First-principles data

Crystal & Space group & System & Method & Remark & Result & lab value \\
\hline
Sr$_2$In$_2$Al & C2/m, no. 12 & neutral H interstitial defect, 30-atom cell & r2SCAN meta-GGA & - & largest atomic shift in the host crystal 0.265 angstrom & - \\
Rh$_3$NiAl$_6$ & P3m1, no. 156 & (11$\bar{2}$0) facet, 6.2 Å film & HSE06 hybrid DFT & - & density of states within about 0.2 eV of the Fermi energy 0.440 states/eV per atom & - \\
Pd$_8$In & I4/mmm, no. 139 & - & DFT (PBEsol) & - & density of states within about 0.4 eV of the Fermi energy 1.119 states/eV per atom; G$_{VRH}$ 55.23 GPa; Hill-averaged Young's modulus 151.2 GPa; second-order elastic constant C$_{11}$ 286.4 GPa; second-order elastic constant C$_{12}$ 116.5 GPa; second-order elastic constant C$_{13}$ 171.1 GPa & - \\
tetragonal silicon disulfide & I$\bar{4}$2d, no. 122 & Fe atom occupying a Si lattice site, 12.5% Fe & r2SCAN meta-GGA & - & theoretical largest energy gap near the Fermi level 1.549 eV; theoretical E$_{LUMO}$ − E$_{HOMO}$ 0.499 eV & - \\
Y$_2$PtSi & P2$_1$/m, no. 11 & (001) facet, 14.6 Å film & PET-OMAD-S (machine-learned potential) & - & surface energy per unit area 1.27 J/m² & - \\
Ti$_6$MnP$_2$ & P31m, no. 157 & Hf atom occupying a Ti lattice site (12-fold site), 1 in 18 & HSE06 hybrid DFT & doubtful: the cells may differ in a second way, such as a distortion that only some of them made, so their differences needn't come from the stated change & density of states within about 0.4 eV of the Fermi energy 0.434 states/eV per atom & - \\
scandium tantalate (ScTaO$_4$) & P2$_1$, no. 4 & - & r2SCAN meta-GGA & - & V/N 10.9 Å³/atom & - \\
TiMo$_4$ & R$\bar{3}$m, no. 166 & - & DFT (PBEsol) & - & E$_f$ -0.15 eV/atom & - \\
VPd$_3$ & Pm$\bar{3}$m, no. 221 & Mo atom occupying a vanadium lattice site, 1 in 8 & DFT (PBEsol) & - & lattice parameter a 3.846 angstrom; mean distance between the dopant and its 12 nearest neighbours 2.719 angstrom; volume change per atom 0.611 % & - \\
AlB2-type titanium diboride & - & - & vdW-DF & - & density of states within about 0.4 eV of the Fermi energy 0.149 states/eV per atom & - \\
Ta$_2$Rh$_3$ & Fdd2, no. 43 & (010) facet, 13.1 Å film & HSE06 hybrid DFT & - & density of states within about 0.2 eV of the Fermi energy 0.568 states/eV per atom & - \\
Mg$_4$Pd$_6$SnPb & C2/m, no. 12 & - & rev-vdW-DF2 & - & density of states within about 0.4 eV of the Fermi energy 0.373 states/eV per atom & - \\
Cr$_9$CoIr$_2$ & Immm, no. 71 & - & MACE-MPA-0 (machine-learned potential) & - & polycrystalline shear wave velocity 3.025 km/s; elastic Debye temperature θ$_D$ 435.4 K & - \\
ErAu$_4$ & I4/m, no. 87 & (101) facet, 3.5 Å film & DFT-LDA & doubtful: it includes the strain energy of another functional's geometry & surface energy per unit area 1.42 J/m² & - \\
Sn$_4$SbAs$_2$ & I$\bar{4}$2m, no. 121 & (101) facet, 10.5 Å film & r2SCAN meta-GGA & - & surface energy per unit area 0.46 J/m² & - \\
Y$_2$GaSnGe & P2$_1$/m, no. 11 & neutral Y vacancy, 30-atom cell & SOGGA & - & density of states within about 0.4 eV of the Fermi energy 0.584 states/eV per atom & - \\
Ag$_8$PdZnAl$_2$ & I4mm, no. 107 & far pair & PET-OMAD-S (machine-learned potential) & - & E$_{int}$ of the pair (< 0 for attraction) 0.227 eV & - \\
Sc$_3$O & P6$_3$22, no. 182 & - & SevenNet-0 (machine-learned potential) & - & lowest zone-centre optic mode frequency (negative when imaginary) -235.6 cm⁻¹ & - \\
hafnium oxide (HfO$_2$) & - & (110) surface slab, about 11 Å thick & DFT (PBEsol) & - & ionisation energy 5.69 eV & - \\
SrAg$_2$Te$_2$ & I4/mmm, no. 139 & (100) facet, 8.4 Å film & r2SCAN meta-GGA & - & ionisation energy 4.18 eV & - \\
PtNi2Cu5 & I4/mmm & (100) surface, 9.0 Å film & HISS & doubtful & density of states within about 0.2 eV of the Fermi energy 0.252 states/eV per atom & - \\
Mn$_5$Fe$_3$ & Cmmm, no. 65 & - & r2SCAN meta-GGA & - & density of states within about 0.4 eV of the Fermi energy 0.725 states/eV per atom; DOS spin polarization near E$_F$ -56.66 %; maximum local spin moment 3.789 μB & - \\
MnNi$_2$Ga$_3$ & P4/mmm, no. 123 & (110) facet, 3.9 Å film & r2SCAN meta-GGA & doubtful & magnetic moment per atom 0.61 μB/atom & - \\
Ag$_5$In$_2$Sn$_2$ & P$\bar{1}$, no. 2 & (010) facet, 10.2 Å film & DFT (PBEsol) & doubtful & density of states within about 0.2 eV of the Fermi energy 0.273 states/eV per atom & - \\
HfRu2Ge & Fm-3m & (110) surface, 6.6 Å film & DFT (PBEsol) & - & surface energy per unit area 2.31 J/m² & - \\
Sr$_3$Zn$_3$Ga & P$\bar{1}$, no. 2 & Al atom occupying a Zn lattice site (next to 2 Zn), 1 in 12 & DFT (PBEsol) & - & substitution energy E$_{sub}$ 0.07 eV & - \\
Sr$_3$CaZn$_2$ & P4mm, no. 99 & (110) facet, 10.9 Å film & DFT (PBEsol) & - & density of states within about 0.2 eV of the Fermi energy 0.990 states/eV per atom & - \\
InSbSe$_3$ & P3m1, no. 156 & 2D sheet, 3 layers & r²SCAN+D3(BJ)-ATM & doubtful & conduction band minimum below the vacuum level 4.34 eV & - \\
MgH$_2$OCl$_2$ & Pnma, no. 62 & (100) facet, 8.8 Å film & DFT (PBEsol) & - & ionisation energy 7.33 eV & - \\
MgCu$_2$SiS$_4$ & I$\bar{4}$2m, no. 121 & (100) facet, 10.8 Å film & HSE06 hybrid DFT & - & theoretical band-gap energy 2.43 eV & bulk MgCu2SiS4 (Pmn21): optical gap 3.2 eV (at an unstated temperature, by diffuse reflectance) \\
USb & Fm-3m & (001) surface, 9.1 Å film & PBEsol+SOC & - & electron work function 3.71 eV & - \\
Mg4La2PtPd & Amm2 & (010) surface, 6.4 Å film & HISS & doubtful: it includes the strain energy of another functional's geometry & surface energy per unit area 1.00 J/m² & - \\